DFT results

| crystal | symmetry | system | method | remark | result | experiment |
|---|---|---|---|---|---|---|
| CuMg<sub>2</sub> | No. 70 | -1% uniaxial strain along [010] | r2SCAN | - | volume 17.6 Å³ per atom | unstrained CuMg2 (Fddd): volume = 18.22 Å³/atom (diffraction) |
| AgIn<sub>3</sub> | No. 194 | - | r2SCAN | doubtful | density of states within about 0.2 eV of the Fermi level 0.398 states/eV per atom | - |
| In<sub>2</sub>SSe | - | two-dimensional crystal, +2.4% biaxial strain in its plane | HSE06@PBE | doubtful | ionization potential 6.57 eV | - |
| GeMgO<sub>3</sub> | No. 140 | - | PBE | - | volume 9.9 Å³ per atom | GeMgO3 (C2/c): volume = 10.88 Å³/atom (293 K, diffraction) |
| PbFCl-type OSZr | - | -2% uniaxial strain along [110] | PBEsol | - | lattice constant a 3.542 Å; lattice constant c 6.367 Å; density 5.793 g/cm³; mean distance to the nearest neighbour 2.353 Å; shortest distance from O to its first shell of neighbours 2.170 Å; longest distance from O to its first shell of neighbours 2.170 Å | unstrained OSZr (cubic, P213): density = 4.87 g/cm³ |
| AlB<sub>4</sub>Ir<sub>4</sub>Zn | No. 12 | - | PET-MAD-S 1.6 (machine-learned potential) | doubtful: it relaxed to a cell whose proportions differ from the given one's by over 8% | volume 11.1 Å³ per atom | - |
| Ag<sub>2</sub>Al<sub>2</sub>Cu | No. 71 | +1% biaxial strain in the (001) plane, other dimensions held | PBE | - | calculated band gap 0.00 eV | - |
| MoNbSe<sub>2</sub>Te<sub>2</sub> | No. 156 | - | rev-vdW-DF2 | - | density 7.085 g/cm³; mean distance to the nearest neighbour 2.642 Å; lattice constant a 3.492 Å; lattice constant c 13.36 Å; mean distance from the Nb site to its 6 nearest neighbours 2.695 Å | - |
| α-F<sub>2</sub>Pb | No. 62 | +1% biaxial strain in the (010) plane | r2SCAN | doubtful | hole mass (harmonic mean over directions) 1.672 m_e | - |
| L12 GeNi<sub>3</sub> | No. 221 | - | PET-OMAD-S (machine-learned potential) | - | volume 10.9 Å³ per atom | - |
| SSeW | No. 8 | -1.5% uniaxial strain along [010] | GLLB-SC | - | mean electron effective mass 0.51 electron masses | - |
| Co<sub>4</sub>TiW | No. 216 | - | PBEsol | - | formation energy -0.16 eV per atom | - |
| C<sub>2</sub>GeSi<sub>2</sub>Sn | No. 44 | +0.75% biaxial strain in the (010) plane | PET-OMat-S (machine-learned potential) | - | energy relative to the unstrained cell 1.413 meV/atom; mean in-plane stress, positive in tension 1.923 GPa | - |
| Br<sub>3</sub>Cl<sub>3</sub>Cs<sub>2</sub>Pb<sub>2</sub> | No. 115 | +1% biaxial strain in the (001) plane | PBE | - | volume 41.2 Å³ per atom | - |
| Sn5S3Se7 | Cm | +3.6% shear strain between [010] and [100] | HSE06@PBE | - | calculated band gap 1.11 eV | - |
| C<sub>2</sub>NbSi | No. 156 | -1.6% biaxial strain in the (0001) plane | PBE | - | volume 12.1 Å³ per atom | - |
| rutile HfO<sub>2</sub> | - | - | r2SCAN | without LO-TO splitting | highest zone-center phonon frequency 801 cm⁻¹ | HfO2 (P21/c): highest zone-centre phonon = 773 cm⁻¹ (Raman scattering) |
| MgGeC2N4 | C2/m | - | PET-OMAD-S (machine-learned potential) | - | volume 12.0 Å³ per atom | - |
| galena (PbS) | Fm-3m | +2.25% biaxial strain in the (001) plane, other dimensions held | PBE | without LO-TO splitting | highest zone-center phonon frequency 29 cm⁻¹ | unstrained PbS (Fm-3m): highest zone-centre phonon = 65.04 cm⁻¹ (300 K, zone-centre TO phonon) |
| Bi2TiWO8 | C2 | +2.4% uniaxial strain along [010] | r2SCAN | - | calculated smallest direct gap 2.519 eV | - |
| BaSrZrSnO6 | F-43m | - | PBEsol | - | volume 14.0 Å³ per atom | - |
| As<sub>2</sub>CaCoPd | No. 115 | - | optB86b-vdW | - | calculated band gap 0.00 eV | - |
| Ag<sub>2</sub>Mg | No. 71 | -0.75% uniaxial strain along [001] | r2SCAN | - | density of states within about 0.2 eV of the Fermi level 0.286 states/eV per atom; mean Fermi velocity 12.96 10⁵ m/s; energy relative to the unstrained cell 0.079 meV/atom; uniaxial stress, positive in tension -0.360 GPa | - |
| lautite (AsCuS) | - | +1% biaxial strain in the (010) plane | r2SCAN | - | energy relative to the unstrained cell 1.575 meV/atom; mean in-plane stress, positive in tension 1.444 GPa | - |
| Be | No. 194 | +0.8% biaxial strain in the (0001) plane | AM05 | - | density of states within about 0.2 eV of the Fermi level 0.067 states/eV per atom; energy relative to the unstrained cell 1.117 meV/atom; mean in-plane stress, positive in tension 2.959 GPa | - |
| WMo3Se8 | Pmm2 | +3.6% shear strain between [100] and [010] | PBEsol0 | - | calculated smallest direct gap 2.218 eV | - |
| Pd | Fm-3m | - | r2SCAN | - | bulk modulus 186 GPa | bulk modulus = 184 GPa (fcc) |
| Hf<sub>2</sub>Se<sub>8</sub>SnV | No. 164 | - | PBE+D3(BJ) | - | lattice constant a 3.680 Å; lattice constant c 23.82 Å; density 6.885 g/cm³; mean distance to the nearest neighbour 2.639 Å | - |
| hexagonal FeO<sub>3</sub>Y | No. 194 | spins ferromagnetic | PBEsol | - | volume 12.2 Å³ per atom | FeO3Y (Pnma): volume = 11.19 Å³/atom (diffraction) |
| AsFe<sub>2</sub>Li<sub>2</sub>P | No. 99 | - | MACE-MPA-0 (machine-learned potential) | - | volume 13.9 Å³ per atom | - |
| LaNbO<sub>4</sub> | No. 13 | - | r2SCAN | - | bulk modulus 144 GPa | LaNbO4 (C2/c): bulk modulus = 111 GPa |
| WMoS4 | - | sheet | LDA (VWN) | - | calculated band gap 1.81 eV | - |